Computed values

Formula, Symmetry, Method, Refractive index in r2SCAN, Birefringence in r2SCAN, measured
rhombohedral barium metatitanate, R3m, "r2SCAN, on the structure from r2SCAN, of the electrons alone, at long wavelengths", 2.290, 0.109, "BaTiO3 (perovskite): refractive index = 2.4 (optical); BaTiO3 (tetragonal, P4mm): size of the birefringence = 0.055 (single crystal, 298 K, negative, n_c - n_a = -0.055)"
cadmium zinc telluride Cd2ZnTe3, Cc, "r2SCAN, on the structure from HSEsol, of the electrons alone, at long wavelengths", 2.759, 0.010, -
CdTl2GeTe4, I-42m, "r2SCAN, on the structure from HSEsol, of the electrons alone, at long wavelengths", 3.473, 0.080, -
Ga3CuAs2Te2, P-4m2, "r2SCAN, on the structure from HSEsol, of the electrons alone, at long wavelengths", 3.447, 0.078, -
copper cadmium gallium telluride CuCd2GaTe4, I-4, "r2SCAN, on the structure from HSEsol, of the electrons alone, at long wavelengths", 3.034, 0.024, -
strontium orthovanadate (Sr3V2O8), R-3m, "r2SCAN, on the structure from r2SCANh, of the electrons alone, at long wavelengths", 1.893, 0.013, -
barite-type barium chromate(VI), -, "r2SCAN, on the structure from r2SCAN, of the electrons alone, at long wavelengths", 1.856, 0.007, "refractive index = 1.96 (hashemite, at 589 nm, orthorhombic)"
Na2WO4, Fd-3m, "r2SCAN, on the structure from r2SCANh, of the electrons alone, at long wavelengths", 1.652, 0.000, "refractive index = 1.679 (powder, at 589 nm, grain immersion)"